Simulation summary

| compound | symmetry | case | theory | remark | result | measured |
|---|---|---|---|---|---|---|
| tetragonal Mn₃CoNi₂ intermetallic | P4/mmm | - | optB86b-vdW | - | DOS within ~0.4 eV of EF 0.842 states/eV per atom; spin polarisation near the Fermi level 11.95 %; maximum local spin moment 3.409 μB | - |
| trigonal hafnium niobium gallium nitride (Hf₃NbGa₂N₂) | P3m1 | - | AM05 | - | computed energy band gap 0.00 eV | - |
| tetragonal MoIrNiZn intermetallic | I4̄m2 | - | SevenNet-l3i5 (machine-learned potential) | - | minimum optical phonon frequency ω_min at the Γ point (imaginary modes negative) 105.4 cm-1 | - |
| hexagonal Ta₃Ti₂CN₄ | P6̄m2 | - | r2SCAN-L | - | DOS within ~0.2 eV of EF 0.350 states/eV per atom; spin polarisation near the Fermi level 44.85 %; maximum local spin moment 0.497 μB | - |
| trigonal HfTi₄S₄Se₆ | P3m1 | [11̄00] axis strained uniaxially by -2.4% | HISS+SOC | - | DOS within ~0.4 eV of EF 0.132 states/eV per atom | - |
| Sr2OPo | P4/nmm | +4.5% shear strain between [001] and [110] | r2SCAN meta-GGA | - | ⟨dNN⟩ 2.667 Å; shortest Po nearest-neighbour distance 3.418 Å; first-shell Po bond distance (max.) 4.124 Å | - |
| monoclinic magnesium molybdenum oxide (MgMoO₄) | P2₁/c | - | r2SCANh+SOC | - | computed smallest direct gap 5.816 eV | MgMoO4 (C2/m): band gap = 4.97 eV (single crystal, optical absorption edge) |
| body-centered cubic SF₆ | - | at a pressure of 8 GPa | PBEsol+D3(BJ) | without LO-TO splitting | highest phonon wavenumber at q = 0 (without LO–TO splitting) 898 cm-1 | - |
| tetragonal NaAgMgSiTe₄ | I4̄ | - | DFT (PBEsol) | - | C33 29.36 GPa; C44 9.68 GPa; Poisson's ratio νH in the Hill approximation 0.391; polycrystalline P-wave velocity 3.046 km s⁻¹; shear sound speed (polycrystalline) 1.288 km s⁻¹; Debye temperature (elastic) 136.5 K | - |
| Ru2NiPtO8 | Immm | on the lattice of Ru2PdPtO8 | PET-OMat-S (machine-learned potential) | - | minimum optical phonon frequency ω_min at the Γ point (imaginary modes negative) 161.9 cm-1 | - |
| AuC2N3 | Cmcm | +2.4% biaxial strain in the (001) plane, other dimensions held | GW (G₀W₀@PBE) | - | computed energy band gap 4.16 eV | - |
| tetragonal Au₃Cu intermetallic | I4/mmm | ε_biax = -1.2% in the (100) plane | r2SCAN meta-GGA | without LO-TO splitting | highest phonon wavenumber at q = 0 (without LO–TO splitting) 158 cm-1 | - |
| rhombohedral Ga₅N₂PAs₂ | R3m | - | HSE06 hybrid DFT | - | average volume per atom 17.5 Å³ per atom | - |
| cubic NbPtAl intermetallic | F4̄3m | - | r2SCAN meta-GGA | - | electron effective mass 0.09 m_e | - |
| cubic niobium rhodium germanide (NbRhGe) | F4̄3m | - | r2SCAN meta-GGA | - | average volume per atom 17.5 Å³ per atom | - |
| monoclinic Zr₄P₂Se₃S | Pm | [100] axis strained uniaxially by -0.75% | rVV10 | - | computed energy band gap 0.00 eV | - |
| Ga5P2As2Sb | R3m | at 6 GPa | DFT (PBEsol) | without LO-TO splitting | highest phonon wavenumber at q = 0 (without LO–TO splitting) 390 cm-1 | - |
| cubic gallium aluminum arsenide (GaAl₃As₄) | P4̄3m | ε_biax = +3% in the (001) plane | DFT (PBEsol) | - | average volume per atom 23.6 Å³ per atom | - |
| tetragonal Co₈Sn intermetallic | I4/mmm | - | HSE03 | - | computed energy band gap 0.00 eV | - |
| tetragonal ScZrCu₂ intermetallic | P4mm | - | r2SCAN meta-GGA | without LO-TO splitting | highest phonon wavenumber at q = 0 (without LO–TO splitting) 229 cm-1 | - |
| Ga7AlN4P4 | P3m1 | - | PET-OMat-S (machine-learned potential) | without LO-TO splitting | highest phonon wavenumber at q = 0 (without LO–TO splitting) 614 cm-1 | - |
| cubic K₂YO₆I | Fm3̄m | - | MACE-MPA-0 (machine-learned potential) | - | average volume per atom 14.6 Å³ per atom | - |
| monoclinic Sc₃HfZr₂Ir₆ intermetallic | C2/m | - | HSE06 hybrid DFT | - | E_f -1.11 eV per atom | - |
| rhombohedral yttrium gallium oxide (YGaO₃) | R3c | - | BLYP | doubtful: it includes the strain energy of another functional's geometry | E_f -2.68 eV per atom | - |
| Ir2PdGe3 | P4/mmm | - | PET-OMat-S (machine-learned potential) | - | minimum optical phonon frequency ω_min at the Γ point (imaginary modes negative) 33.81 cm-1 | - |
| tetragonal RuCu₃ intermetallic | I4/mmm | - | r2SCAN+D3(BJ)-ATM | - | average volume per atom 12.0 Å³ per atom | - |
| tetragonal nickel tin arsenide (Ni₆SnAs) | P4/mmm | - | PET-OMat-S (machine-learned potential) | - | C44 81.48 GPa; Poisson's ratio νH in the Hill approximation 0.330; polycrystalline P-wave velocity 5.304 km s⁻¹; shear sound speed (polycrystalline) 2.670 km s⁻¹; Debye temperature (elastic) 387.2 K | - |
| cubic Laves phase TiCo₂ | - | ε_biax = +1% in the (110) plane | MS-PBEl | - | average volume per atom 12.0 Å³ per atom | unstrained TiCo2 (Fd-3m): volume = 12.55 Å³/atom (diffraction) |
| tetragonal NiCu₂Al intermetallic | P4/mmm | - | EAM (force field) | - | GH 20.41 GPa; polycrystalline Young's modulus (Hill) 56.19 GPa; C11 87.35 GPa; C12 68.92 GPa; C13 71.46 GPa; C33 85.19 GPa | - |
| tetragonal RbCsMgBrCl₃ | I4mm | - | DFT (PBEsol) | - | E_f -1.98 eV per atom | - |
| 15R-SiC | R3m | - | MEAM (force field) | - | average volume per atom 10.4 Å³ per atom | SiC (P3m1): volume = 10.33 Å³/atom (diffraction) |
| rhombohedral Rb₃SbTe₃ | R3m | in the Cs₃SbTe₃ lattice | DFT (PBEsol) | - | ⟨dNN⟩ 3.161 Å; mean Rb-site bond distance (CN = 7) 3.885 Å | - |